Calculations on monoclinic ordered Mg₀.₂₅Cd₀.₂₅Zn₀.₅Se [Pm] with PET-MAD-S 1.6+D3(BJ) (machine-learned potential) (remark: without LO-TO splitting) yield a highest zone-center phonon of 304 cm-1.
Calculations on YSc2N3 [C2/m] (+0.5% biaxial strain in the (001) plane) with MACE-MPA-0+D3(BJ) (machine-learned potential) (remark: without LO-TO splitting) yield a highest zone-center phonon of 625 cm-1.
Calculations on tetragonal TaP [I4₁md] (-2.4% strain along [100], no Poisson relaxation) with r2SCAN (remark: without LO-TO splitting) yield a highest zone-center phonon of 421 cm-1. As measured, unstrained TaP (I41md) has a highest zone-centre phonon of 411 cm⁻¹ (single crystal, Raman at room temperature).
Calculations on ZrTiO4 [I-4m2] (-1% biaxial strain in the (001) plane) with MACE-MPA-0+D3(BJ) (machine-learned potential) (remark: without LO-TO splitting) yield a highest zone-center phonon of 639 cm-1. As measured, unstrained ZrTiO4 (alloy, Pbcn) has a highest zone-centre phonon of 799 cm⁻¹ (Raman spectroscopy).